First-principles data

* FeMn₄Sb₅ in C2/c: r2SCAN meta-GGA volume per atom 21.0 Å³/atom
* Ba2MgB6O12 in R-3m: r2SCAN meta-GGA volume per atom 10.2 Å³/atom [expt.: Ba2MgB6O12 (R-3): volume = 11.57 Å³/atom (293 K, diffraction)]
* Cu₂NaKTe₂ in P3̄m1: r²SCAN+rVV10 volume per atom 25.5 Å³/atom
* IrHf in P31m: r2SCAN meta-GGA volume per atom 17.6 Å³/atom
* Ni₂BO₆C in P1̄: r2SCAN meta-GGA volume per atom 8.6 Å³/atom
* Ni₂TlKCl₆ in Fm3̄m: r²SCAN+rVV10 volume per atom 21.8 Å³/atom
* EuMgS2 in R-3m: DFT (PBE) volume per atom 21.6 Å³/atom
* Fe₂Sr₃O₅ in Immm: r²SCAN+U+rVV10 volume per atom 14.4 Å³/atom
* HoS2 in P21/c: DFT (PBE) volume per atom 19.9 Å³/atom
* TiNI in Pca21: r²SCAN+rVV10 volume per atom 25.6 Å³/atom [expt.: TiNI (Pmmn): volume = 20.68 Å³/atom (diffraction)]
* NpOS in P4/nmm: r2SCAN meta-GGA volume per atom 16.4 Å³/atom [expt.: volume = 16.23 Å³/atom (diffraction)]
* NiAs-type MnSe: DFT (PBE) volume per atom 19.2 Å³/atom [expt.: MnSe (P63mc): volume = 24.70 Å³/atom (diffraction)]
* Tl₂Y in Imma: r2SCAN meta-GGA volume per atom 27.4 Å³/atom
* V₂Cr₃KS₈ in C2/m: r2SCAN meta-GGA volume per atom 18.6 Å³/atom
* MnCuRbTe₂ in Cmme: r²SCAN+rVV10 volume per atom 28.0 Å³/atom
* Sc2Ti2B5C in P3m1: r2SCAN meta-GGA volume per atom 10.3 Å³/atom
* Fe₃Ge₈Te₈ in Cm: r2SCAN meta-GGA volume per atom 25.6 Å³/atom
* MoVKCl₆ in P1: r²SCAN+U+rVV10 volume per atom 27.2 Å³/atom
* NbTiGdN₄ in Cmc2₁: r2SCAN meta-GGA volume per atom 11.6 Å³/atom
* V₄ZrC₄ in I4/m: DFT (PBEsol) volume per atom 10.5 Å³/atom
* In₂Eu in P3̄m1: DFT (PBE) volume per atom 28.4 Å³/atom [expt.: In2Eu (P63/mmc): volume = 28.11 Å³/atom (diffraction)]
* GdNaF₄ in I4₁/amd: DFT (PBE) volume per atom 14.2 Å³/atom
* IrOsCo in Ama2: r2SCAN meta-GGA volume per atom 13.0 Å³/atom
* Hg₃Sr in P6₃/mmc: DFT (PBE) volume per atom 28.3 Å³/atom
* EuLaLiTe₃ in Cmcm: DFT (PBE) volume per atom 32.7 Å³/atom
* InV₂N in P6₃/mmc, spin-unpolarized: r2SCAN meta-GGA volume per atom 13.3 Å³/atom
* AgAl2Cl7 in C2: r²SCAN+rVV10 volume per atom 25.8 Å³/atom
* NaLiSi in P4/nmm: DFT (PBE) volume per atom 22.5 Å³/atom
* ThMnGa3 in P42/mmc: r2SCAN meta-GGA volume per atom 19.1 Å³/atom
* HgAgCs₂F₆ in P4₂/mnm: r2SCAN meta-GGA volume per atom 18.9 Å³/atom
* Nb2Co4GaGe in P4/mmm: r2SCAN meta-GGA volume per atom 13.1 Å³/atom
* GaRh₃ in Pmmn: DFT (PBE) volume per atom 14.2 Å³/atom